Experimentally, SrCuO2 (Cmcm) at ambient pressure has a highest zone-centre phonon of 580 cm⁻¹ (single crystal, polarized far-infrared reflectivity fit). SrCuO2 (Cmcm) (at 2.5 GPa) was studied in HSE (remark: without LO-TO splitting), where its highest-frequency Γ mode without LO–TO splitting equals 593 cm^-1.
Within PET-MAD-S 1.6 (machine-learned potential), W2SO5 (P4mm, no. 99) is found to have a volume of 18.1 A^3/atom.
Within PET-OMAD-S (machine-learned potential), CaAuO2 (C2/m, no. 12) is found to have a volume of 13.8 A^3/atom.
Within PET-OMat-S (machine-learned potential), Zr2Zn2Sn (Cmmm, no. 65) is found to have a lowest optical-branch frequency at the BZ center (negative for an imaginary mode) of 78.32 cm^-1.
SnPtS2SeTe (P1) was studied in optB88-vdW (remark: doubtful: it includes the strain energy of another functional's geometry), where its mixing energy relative to Pt2S2SeTe and Sn2S2SeTe in the Pm structure equals -11.73 meV per atom.
Within r²SCAN, Rb2PtSe2 (Immm, no. 71) (+3.6% (100) biaxial strain) is found to have a volume of 31.3 A^3/atom.
Within LDA, Ga3AlPSb3 (Pmm2, no. 25) (remark: doubtful: the gap is so narrow that the bands may be crossed or inverted) is found to have a calculated bandgap of 0.08 eV.
ScZnIn2 (P4/mmm) was studied in r²SCAN, where its formation energy equals -0.39 eV per atom.
As measured, Fe (phase not stated) has a band gap of 0 eV (a metal, no gap). A15 Fe was studied in HSE12, where its calculated bandgap equals 0.00 eV.
Ti2MoZn (Fm-3m, no. 225) was studied in GGA-PBEsol, where its formation energy equals -0.17 eV per atom.
When unstrained BaZrO3 (cubic perovskite, Pm-3m) is measured, the smallest direct gap is 4.86 eV (UV-visible transmittance). Within HISS+SOC, cubic BaZrO3 (shear strain of +3% between the [110] and [001] directions) is found to have a calculated minimum vertical band gap of 5.583 eV.
Within r²SCAN, Y3Au2Ga (P4/mmm) is found to have an electrical resistivity at 300 K of 40.7 micro-ohm cm.
NaRbO2 (Imm2, no. 44) was studied in LDA (remark: without LO-TO splitting), where its highest-frequency Γ mode without LO–TO splitting equals 856 cm^-1.
RbNaS (F-43m) was studied in HSE06+BSE, where its lowest direct exciton binding energy equals 0.588 eV, its excitation energy of the lowest-lying bright excitonic state equals 2.616 eV and its n(589 nm) with excitonic effects equals 2.387.
Within GGA-PBEsol, CaPr2S3 (P-3m1, no. 164) is found to have a volume of 22.5 A^3/atom.
Within HSE12s, Hf6NiSb2 (P-62m) is found to have a volume of 20.6 A^3/atom.
As measured, AuIn2 (Fm-3m) has a density of 10.3 g/cm³. Within r²SCAN, AuIn2 (P4/mmm, no. 123) is found to have a calculated density of 10.19 g/cm3, a mean nearest-neighbour distance of 2.887 angstrom, a lattice parameter a of 3.303 angstrom, a c-axis lattice parameter of 6.372 angstrom and an average distance from the Au site to its 12 nearest neighbors of 3.047 angstrom.
Zr2ZnN (P63/mmc, no. 194) was studied in SG4, where its density of electronic states g(E) within roughly 0.2 eV on either side of the Fermi level equals 0.464 states/eV per atom.
Within GGA-PBEsol, PtPdNi2Si2 (P4mm) is found to have a lowest optical-branch frequency at the BZ center (negative for an imaginary mode) of 107.0 cm^-1, a ρph(300 K) in the ab plane of 10.37 micro-ohm cm, a phonon-induced electrical resistivity in the c direction at 300 K of 13.18 micro-ohm cm, a λep of 0.121 and a mean free path of electrons at 300 K of 25.64 nm.
In the lab, unstrained GeO2 (hexagonal, quartz type, P3121) shows a band gap of 6.6 eV. Within HSE, α-quartz GeO2 (P3121, no. 152) (under uniaxial strain of -0.8% in the [1-100] direction) is found to have a calculated bandgap of 5.48 eV.
CoNi2Ga (P4/mmm, no. 123) (under uniaxial strain of -2% in the [001] direction) was studied in rVV10, where its volume equals 11.7 A^3/atom.
Within GGA-PBEsol, Sr2Y (R-3m) (remark: doubtful) is found to have an electrical resistivity at 300 K of 140.7 micro-ohm cm.
Within OFR2, MnRu (P4/mmm, no. 123) is found to have a volume of 12.5 A^3/atom.
Experiment gives unstrained CaO (Fm-3m) an electronic permittivity of 3.27. Experiment gives unstrained CaO (lime, Fm-3m) a refractive index of 1.84 (average index). Within r²SCAN, CaO (under uniaxial strain of +0.8% in the [110] direction) is found to have a lowest optical-branch frequency at the BZ center (negative for an imaginary mode) of 275.9 cm^-1, a mean high-frequency relative permittivity of 3.521 and an isotropically averaged refractive index n(λ → ∞) of 1.876.